## Ca2 Co2 N1 Si1 (No. 71)
r2SCAN results
volume per atom: 16.5 A^3/atom

## Al2 Ni1 (No. 140)
OFR2 results
volume per atom: 13.5 A^3/atom

## LaAlP2O6 (R-3m), at 10 GPa
MACE-MPA-0+D3(BJ) (machine-learned potential) results
volume per atom: 10.8 A^3/atom

## Hf5AlC2 (P-6m2)
vdW-DF2 results
volume per atom: 18.1 A^3/atom

## Ag1 Ni1 Pd6 (No. 123), [001] axis strained uniaxially by -0.5%
PBEsol results
volume per atom: 14.3 A^3/atom

## Ba1 Ni1 Pb2 (No. 63), [100] axis strained uniaxially by +1%
HSE03 results
volume per atom: 28.4 A^3/atom

## S3 Sc2 Y1 (No. 164), [11-20] axis strained uniaxially by -3%
r2SCAN results
volume per atom: 18.7 A^3/atom

## C1 F1 N1 (No. 107)
r²SCAN+D3(BJ) results
remark: doubtful: two programs disagree under rVV10
volume per atom: 15.9 A^3/atom

## Ge1 N1 Nd3 (No. 221)
PET-OMat-S (machine-learned potential) results
volume per atom: 24.0 A^3/atom

## Ca1 In8 Y3 (No. 160)
PET-OMAD-S (machine-learned potential) results
volume per atom: 24.6 A^3/atom

## ordered MgSb0.5As1.5 (No. 36)
HSE06 results
volume per atom: 27.5 A^3/atom

## CaCdAl4Ge2 (R-3m)
r2SCAN results
volume per atom: 21.2 A^3/atom

## Cl2 Pb1 S1 Sr1 (No. 10)
r²SCAN+rVV10 results
volume per atom: 29.2 A^3/atom

## In1 Ti5 (No. 65)
PBEsol results
volume per atom: 17.2 A^3/atom

## Al3 Ti2 (No. 139)
PBEsol results
volume per atom: 15.8 A^3/atom

## Hg1 Mg3 S3 Se1 (No. 38)
PET-OMat-S (machine-learned potential) results
volume per atom: 24.9 A^3/atom

## C20H8N2S4 (P21), at 6 GPa
HSE06+D3(BJ) results
volume per atom: 9.5 A^3/atom
observed: C20H8N2S4 (P21) at ambient pressure: volume = 12.16 Å³/atom (298 K, diffraction)

## Hf3 Si4 Ta3 (No. 38), [100] axis strained uniaxially by +1%
PET-OMAD-S (machine-learned potential) results
volume per atom: 16.5 A^3/atom

## Au3 Cr1 Ni4 (No. 139)
PBEsol results
volume per atom: 13.1 A^3/atom

## corundum-type Mg4Ta2O9, P = 3 GPa
HSE06 results
volume per atom: 10.6 A^3/atom
observed: Mg4Ta2O9 (P-3c1) at ambient pressure: volume = 10.82 Å³/atom (diffraction)

## P2 Pb1 Si1 (No. 122)
GAM results
volume per atom: 23.7 A^3/atom

## Co1 Ni2 Ta1 (No. 139)
SevenNet-l3i5 (machine-learned potential) results
volume per atom: 12.4 A^3/atom

## Hg3 Mg2 Si4 Sr2 Zn1 (No. 8)
r2SCAN results
volume per atom: 22.1 A^3/atom

## N1 Ti6 Y2 (No. 164)
HSE03 results
volume per atom: 18.8 A^3/atom

## Ba2 Ca1 Li4 P4 Sr1 (No. 12)
HSE06 results
volume per atom: 22.8 A^3/atom

## HfTi3C3Si (R3m), +1% uniaxial strain along [0001]
PET-OMAD-S (machine-learned potential) results
volume per atom: 12.1 A^3/atom

## Cu1 Ni1 Pd2 Sn4 (No. 12)
HISS results
volume per atom: 18.7 A^3/atom

## Al1 Mo4 Nb8 Ti3 (No. 221)
MACE-MPA-0 (machine-learned potential) results
volume per atom: 16.9 A^3/atom

## Ba1 Co1 P2 V1 (No. 119), P = 6 GPa
PBEsol results
volume per atom: 17.2 A^3/atom

## Cl6 Cs1 V1 (No. 216)
r2SCAN results
volume per atom: 32.9 A^3/atom

## Ca1 In4 Ti2 (No. 139)
PET-OMat-S (machine-learned potential) results
volume per atom: 22.5 A^3/atom

## MgCd2Hg2Te5 (Imm2)
PET-OMat-S (machine-learned potential) results
volume per atom: 36.2 A^3/atom